First-principles data

VSiO3 (space group R-3) was studied in DFT-HSE06, where its calculated minimum direct energy gap equals 4.76 eV, its theoretical density equals 4.66 g/cc and its ΔE vs. competing phases equals 109 meV per atom.

Within r2SCANh, Li2GeS3 (space group Cc) is found to have a calculated minimum direct energy gap of 3.16 eV, a theoretical density of 2.51 g/cc and a ΔE vs. competing phases of -19 meV per atom.

K2MoBr6 (space group P4/mnc) was studied in r2SCAN+U+rVV10, where its calculated minimum direct energy gap equals 1.09 eV.

Ag2Cu2FeGa3Se8 (space group P-4m2) was studied in DFT-HSE06, where its calculated minimum direct energy gap equals 1.09 eV and its calculated E_g (with SOC) equals 1.05 eV.

Experimentally, MgSc2S4 (Fd-3m) has a band gap of 3.0 eV (powder, 300 K, optical). the magnesium scandium sulfide MgSc2S4 (space group C2/m) was studied in DFT-HSE06, where its calculated minimum direct energy gap equals 2.22 eV.

hexagonal FeSe (space group P63/mmc) was studied in DFT-HSE06, where its calculated minimum direct energy gap equals 0.61 eV.

Within HSE06+D3, C2O4N4S3 (space group C2/c) is found to have a calculated minimum direct energy gap of 2.82 eV, a theoretical density of 2.00 g/cc and a ΔE vs. competing phases of 892 meV per atom.

Within DFT-r2SCAN, CuGe2O5 (space group C2/m) is found to have a calculated minimum direct energy gap of 0.68 eV.

ZnBe(SeO4)2 (space group P-4) was studied in DFT-HSE06, where its calculated minimum direct energy gap equals 5.85 eV.

the lithium scandium telluride LiScTe2 (space group P-3m1) was studied in DFT-HSE06, where its calculated minimum direct energy gap equals 2.06 eV and its calculated E_g (with SOC) equals 0.85 eV.

Within r2SCANh, the tantalum niobium nitride TaNb2N5 (space group Cmc2_1) is found to have a calculated minimum direct energy gap of 2.03 eV, a calculated E_g (with SOC) of 1.89 eV, a theoretical density of 7.12 g/cc and a ΔE vs. competing phases of 2 meV per atom.

YBiCoS5 (space group Pmn21) was studied in r2SCAN+rVV10, where its calculated minimum direct energy gap equals 0.41 eV.